- SbTeSe3 (space group #11): PET-OMat-S (machine-learned potential) (remark: doubtful: it relaxed to a cell whose proportions differ from the given one's by over 8%) formation enthalpy -0.07 eV per atom
- In2Ga2SeTe3 (space group Fmm2): GGA-PBEsol formation enthalpy -0.31 eV per atom
- Ru6AlSi (space group P4/mmm): PET-OMat-S (machine-learned potential) shear modulus (VRH average) 47.94 GPa, Young's modulus (Voigt–Reuss–Hill average) 134.5 GPa, elastic constant C11 280.8 GPa, elastic constant C12 186.5 GPa, elastic constant C13 221.2 GPa, elastic constant C33 262.6 GPa
- Zr4RuSi4 (space group C2/m): GGA-PBEsol average volume per atom 16.8 Å³ per atom
- NaLaNb2O6 (space group #123): MACE-MPA-0 (machine-learned potential) shear modulus (VRH average) 55.64 GPa, Young's modulus (Voigt–Reuss–Hill average) 151.8 GPa, elastic constant C11 342.0 GPa, elastic constant C12 94.46 GPa, elastic constant C13 113.8 GPa, elastic constant C33 348.4 GPa
- wurtzite-stannite Cu2CdGeS4 (space group Pmn21): DFT-LDA average volume per atom 19.1 Å³ per atom; vs expt.: volume = 19.85 Å³/atom (diffraction)
- CaPdCl4 (space group #140): AM05 average volume per atom 23.1 Å³ per atom
- Co5Pt2Ni (space group R3m): r²SCAN formation enthalpy 0.01 eV per atom